Calculated properties

crystal; symmetry; case; method; volume per atom [A^3/atom]; measured
HfZr2Se4; Pnnm; -; r²SCAN+rVV10; 22; -
NiB8; C2/m; -; DFT-r2SCAN; 8; -
Fe2MoO6; Cmc21; -; r²SCAN+U; 15; -
La2SbO5; Pc; -; r²SCAN+rVV10; 14; -
LiBaP; P63/mmc; -; HSEsol; 25; -
BiVO4; P6222; -; DFT-r2SCAN; 17; BiVO4 (Pbcn): volume = 13.51 Å³/atom (diffraction)
La2AlWN5; I4mm; -; DFT-r2SCAN; 14; -
Ga2TaTe5; Amm2; -; r²SCAN+rVV10; 27; -
MgV4O5; C2/m; -; r²SCAN+U; 11; -
Cu3SnO5; P1; -; r²SCAN+rVV10; 11; -
CuCo2Se3; R3m; no spin; r²SCAN+rVV10; 16; -
Ba2WS5; P212121; -; DFT-r2SCAN; 26; -
Sr3VSb3; Cmce; -; DFT-r2SCAN; 35; -
CaZrSe3; R-3; -; DFT-r2SCAN; 27; -
Bi2Mn4O9; C2/c; -; DFT-HSE06; 12; -
Ta6C5; C2/m; -; DFT-r2SCAN; 12; -
AlNbO3; C2/m; -; DFT-r2SCAN; 10; -
Sr3O2(SO4); P-1; -; DFT-r2SCAN; 15; -
SbS2; P21; -; r²SCAN+rVV10; 24; -
ScW2N5; C2/c; -; DFT-r2SCAN; 12; -
BeGa2Te2; P-4m2; -; r²SCAN+rVV10; 27; -
Ta4V12Cr3MnB16; I4/m; -; DFT-r2SCAN; 10; -
Mn2Pt; Immm; -; DFT-r2SCAN; 15; -
Th2PON; P3m1; -; r²SCAN+rVV10; 19; -
Ge3WN4; P1; -; DFT-r2SCAN; 13; -
Ba2SrGe2; P21/c; -; DFT-r2SCAN; 36; -
MnV4O5; Cmc21; -; r²SCAN+U; 10; -
Ni3MoO6; P-1; -; r²SCAN+U; 10; -
PuCuHg; Imma; -; DFT-r2SCAN; 21; -
RhMo2Te4; P-1; -; r²SCAN+rVV10; 25; -
YbYI5; P21/c; -; r²SCAN+rVV10; 40; -
Sc2WN4; Pbam; -; DFT-r2SCAN; 11; -